{"compound": "Nb2SiC", "space_group": "P63/mmc", "method": "BEEF-vdW", "heat of formation [eV/atom]": -0.6}
{"compound": "Zn4S2TeSe", "space_group": "I-4", "system": "1 + 1 superlattice", "method": "HSE06", "atomic volume [Å³/atom]": 23}
{"compound": "Sc4CdMgO2", "space_group": "R-3m", "system": "1/1 superlattice", "method": "SevenNet-l3i5 (machine-learned potential)", "polycrystalline shear modulus in the Voigt-Reuss-Hill approximation [GPa]": 49.23, "Young's modulus E in the Hill approximation [GPa]": 130.2, "elastic constant C11 [GPa]": 200.8, "elastic constant C12 [GPa]": 98.56, "elastic constant C13 [GPa]": 75.53, "elastic constant C33 [GPa]": 200.8}
{"compound": "Co2Ir2SiGe", "space_group": "P4mm", "system": "1/1 superlattice", "method": "v2-sregTM", "remark": "doubtful: the cells may be in different spin or electronic states, so their differences needn't come from the stated change", "optical reflectivity at a wavelength of 589 nm [%]": 50.28, "index of refraction at 589 nm": 3.447, "optical constant k at λ = 589 nm": 2.820, "index of refraction at 193 nm": 2.089, "optical constant k at λ = 193 nm": 2.140}
{"compound": "AgTi", "space_group": "Pmma", "observed": "AgTi (P4/nmm): formation enthalpy -3.199 kJ/mol, or -0.01658 eV/atom (powder, direct synthesis calorimetry)", "method": "LDA", "remark": "doubtful: it includes the strain energy of another functional's geometry", "heat of formation [eV/atom]": 0.1}
{"compound": "YbPdSb", "space_group": "F-43m", "method": "LAK", "heat of formation [eV/atom]": -0.9}
{"compound": "Ag4FeHf", "space_group": "F-43m", "method": "SevenNet-0 (machine-learned potential)", "isotropic Poisson ratio (VRH)": 0.402, "longitudinal sound velocity vl (polycrystalline) [km s⁻¹]": 4.141, "vt (polycrystal) [km s⁻¹]": 1.674, "Debye temperature from elastic constants [K]": 214.3}
{"compound": "In3AuPt", "space_group": "P2/c", "system": "2/2 superlattice", "method": "r²SCAN", "theoretical band gap Eg [eV]": 0.0}
{"compound": "PtRuMo2Si2", "space_group": "P21/c", "system": "2/2 superlattice", "method": "r²SCAN", "atomic volume [Å³/atom]": 14}
{"compound": "Zn2CuLaGe", "space_group": "Imm2", "method": "r²SCAN", "heat of formation [eV/atom]": -0.5}
{"compound": "Zn2SnPbPBi2Sb", "space_group": "P1", "system": "1/1 superlattice", "method": "r²SCAN", "N(E) within ~0.4 eV of EF [states/eV per atom]": 0.128}
{"compound": "WTiSi2O8", "space_group": "Pmm2", "system": "2/2 superlattice", "method": "r²SCAN", "N(E) within ~0.4 eV of EF [states/eV per atom]": 0.267, "DOS spin polarization near EF [%]": 37.53, "largest atomic spin magnetic moment [Bohr magnetons]": 0.542}